Crystal; Space group; System; experimental value; Theory; Bulk elastic modulus [GPa]
La2CoGeO6; P4/mmm; -; -; MACE-MPA-0 (machine-learned potential); 173
NbSiC2; R3m; -; -; PET-MAD-S 1.6 (machine-learned potential); 196
Sn5Si9; R3m; -; -; PET-OMAD-S (machine-learned potential); 64
Al3P2As; I-4m2; -; -; GFN1-xTB (tight binding); 69
PbAl2HfO6; P4/mmm; -; -; MACE-MPA-0 (machine-learned potential); 170
3R-ScAgO2; -; -; -; SevenNet-l3i5 (machine-learned potential); 124
SnGeSe2; P4/mmm; -; -; DFT-LDA; 65
Cs2SnI6; Fm-3m; -; -; GGA-PBE; 7
niobium (Nb); Im-3m; -; bulk modulus = 170.2 GPa (298 K, isothermal); LAK; 160
antifluorite magnesium stannide; Fm-3m; constrained to the Mg2Pb lattice; unstrained Mg2Sn (Fm-3m): bulk modulus = 41.66 GPa (298 K, adiabatic); vdW-DF-cx; 39
Zn4GeSiO8; I-4; -; -; SevenNet-0 (machine-learned potential); 122
CdGeSi2O7; C2; -; -; SevenNet-0 (machine-learned potential); 154
rock-salt SnTe; Fm-3m; -; bulk modulus = 44.7 GPa (cubic, single crystal, 150 K, from single-crystal elastic constants); SevenNet-0 (machine-learned potential); 46
CsGeClI2; Pmmm; -; -; GGA-PBE; 18
TlScS2; P63/mmc; -; -; SevenNet-0 (machine-learned potential); 42
L12 VRh3; -; -; -; r²SCAN; 280
FeNi2; I4/mmm; -; -; PET-OMat-S (machine-learned potential); 164
Ga2AlAs3; I-4m2; -; -; GFN1-xTB (tight binding); 59
B2 NiAl; Pm-3m; -; bulk modulus = 158 GPa; GGA-PBEsol; 173
TiWN2; Pmm2; -; -; PET-MAD-S 1.6 (machine-learned potential); 285
WTiO4; Cmmm; -; -; PET-MAD-S 1.6 (machine-learned potential); 241
ordered MgTe0.5S0.5; P4/mmm; -; -; GGA-PBE; 56
sodium hexafluorophosphate (NaPF6); R-3; -; -; DFT-LDA; 46
Y2MnCrO6; P-6m2; -; -; MACE-MPA-0 (machine-learned potential); 156
anatase-type zirconium dioxide; I41/amd; -; ZrO2 (P21/c): bulk modulus = 187 GPa (single crystal, average of single-crystal elastic constants from Brillouin scattering); GGA-PBEsol; 184
Cu3Ni; Pm-3m; -; -; PET-OMat-S (machine-learned potential); 157
VNb2TaO8; P2/m; -; -; MACE-MPA-0 (machine-learned potential); 154
bcc barium; -; -; bulk modulus = 10.5 GPa (isothermal); r²SCAN; 9
BaCaC2O6; R-3m; -; BaCaC2O6 (barytocalcite, monoclinic, P21/m): bulk modulus = 57 GPa (single crystal, 300 K, high-pressure single-crystal and powder XRD); MACE-MPA-0 (machine-learned potential); 56
SnCSi14; P-42m; -; -; PET-OMat-S (machine-learned potential); 89
Ba2ZrGeO6; Amm2; -; -; GGA-PBEsol; 125
Pb4SSe3; Pmm2; started as Pmm2; -; DFT-LDA; 56